Compound & Space group & Case & Functional & max. atomic spin moment m$_s$ [μB] & Strain energy E$_s$ [meV per atom] & Average in-plane stress (tensile positive) [GPa] & measured \\
\hline
AgCrS2 & R3m & +2% biaxial strain in the (0001) plane & DFT-r2SCAN & 2.802 & 6.102 & 2.601 & AgCrS2 (R3m): ordered moment = 2.66 μB (for Cr, at 1.5 K, by neutron diffraction, on a powder) \\